First-principles data

| compound | space group | case | theory | remark | result | observed |
|---|---|---|---|---|---|---|
| PdNiGeSi | Pm, no. 6 | +1.6% uniaxial strain along [100] | optB86b-vdW | - | average DOS within approximately ±0.2 eV of the Fermi level 0.304 states/eV per atom | - |
| MoNbN₂ | P-6m2, no. 187 | +0.8% uniaxial strain along [0001] | GGA-PBE | - | cell length a 2.951 Å; unit-cell edge length c 5.546 Å; mass per unit volume 8.611 g/cc; average nearest-neighbor distance 2.188 Å; d_min(Mo–first shell) 2.179 Å; largest Mo–ligand distance in the first coordination shell 2.179 Å | - |
| rutile GeO₂ | - | +2% biaxial strain in the (100) plane | GW (G₀W₀@PBE) | - | theoretical min. direct gap 2.566 eV | unstrained GeO2 (rutile, P42/mnm): band gap = 4.68 eV (10 K, optical absorption) |
| wurtzite AlSb | P63mc | - | HSE | - | theoretical band gap 1.56 eV | AlSb (zincblende, F-43m): band gap = 1.62 eV |
| AlB₃N₄ | R3m, no. 160 | at 3 GPa | GGA-PBE | - | volume per atom 7.0 Å³/atom | - |
| TaWCN | Cm, no. 8 | +1.5% uniaxial strain along [010] | SevenNet-0 (machine-learned potential) | - | volume per atom 11.1 Å³/atom | - |
| PtNi₄ | R-3m, no. 166 | -1% biaxial strain in the (0001) plane | PET-OMat-S (machine-learned potential) | - | ΔE vs. the undeformed cell 3.374 meV per atom; average of the two in-plane principal stresses (tension taken as positive) -4.602 GPa | - |
| wurtzite SiC | - | at 15 GPa | GGA-PBE | - | cell length a 3.029 Å; unit-cell edge length c 4.968 Å; mass per unit volume 3.374 g/cc; average nearest-neighbor distance 1.854 Å; d_min(Si–first shell) 1.854 Å; largest Si–ligand distance in the first coordination shell 1.867 Å | SiC (2H (wurtzite), P63mc) at ambient pressure: a = 3.08, c = 5.05 Å; SiC (2H wurtzite, P63mc) at ambient pressure: density = 3.2 g/cm³ (single crystal, X-ray density, X-ray diffraction) |
| NbSiC₂ | P3m1, no. 156 | - | GGA-PBEsol | - | volume per atom 12.1 Å³/atom | - |
| ZnGa₂Te₄ | C2, no. 5 | - | GGA-PBE | - | volume per atom 31.5 Å³/atom | - |
| GeSb₂SeTe₃ | - | 2D sheet, -1% uniaxial strain along a shortest lattice vector | GGA-PBE | doubtful | electron affinity χ 5.12 eV | - |
| Cu₂NiSn | Amm2, no. 38 | +1% biaxial strain in the (001) plane | SevenNet-0 (machine-learned potential) | - | volume per atom 13.9 Å³/atom | unstrained Cu2NiSn (Fm-3m): volume = 13.26 Å³/atom (diffraction) |
| Ba₃Ti₂SnO₉ | Cmmm, no. 65 | -1% biaxial strain in the (001) plane | GGA-PBE | doubtful | effective mass of electrons 1.53 m0 | - |
| MgCdSn₂Se₄ | P2/m, no. 10 | - | LDA | - | E_f -0.68 eV atom⁻¹ | - |
| NaCoW₂O₈ | P2/c, no. 13 | - | PBE+U | - | cell length a 10.00 Å; cell parameter along the b axis 5.761 Å; unit-cell edge length c 5.092 Å; β (conventional cell) 90.90 degrees | - |
| RbScF₄ | P4/mbm, no. 127 | - | LDA | - | E_f -3.80 eV atom⁻¹ | - |
| Pb₃ZrTi₂O₉ | Cm, no. 8 | - | HSE | - | theoretical band gap 3.39 eV | - |
| Ag₃Sb | Pm-3m, no. 221 | - | GGA-PBE | - | mass per unit volume 9.361 g/cc; average nearest-neighbor distance 3.034 Å; cell length a 4.291 Å; average nearest-neighbor distance at the 12-coordinate Sb site 3.034 Å | Ag3Sb (dyscrasite, Pmm2): density = 9.75 g/cm³ (calculated from X-ray cell) |
| HfTaSi₂ | Cmmm, no. 65 | - | PET-MAD-S 1.6 (machine-learned potential) | - | volume per atom 16.6 Å³/atom | - |
| W₂S₃Se | P3m1, no. 156 | +3% uniaxial strain along [11-20] | PET-OMAD-S+D3(BJ) (machine-learned potential) | - | volume per atom 17.4 Å³/atom | - |
| Ge₄SSe₃ | P4/mmm, no. 123 | - | vdW-DF | - | theoretical band gap 0.39 eV | GeS0.25Se0.75 (alloy, Pnma): band gap = 1.27 eV (nanostructure, diffuse reflectance) |
| Sr2ZrPbO6 | P4/mmm | on the lattice of Ba2ZrPbO6 | LDA | - | frequency of the lowest Γ-point optical mode (negative values denote imaginary frequencies) -189.7 cm-1 | - |
| BiGaO₃ | C2/m, no. 12 | +1.6% uniaxial strain along [001], other dimensions held | HSE06@PBE | - | theoretical min. direct gap 2.834 eV | - |
| Na₂Be₂O₃ | P2₁/c, no. 14 | +1.12% shear strain between [001] and [010] | CHGNet 0.3.0 (machine-learned potential) | - | frequency of the lowest Γ-point optical mode (negative values denote imaginary frequencies) 112.2 cm-1 | - |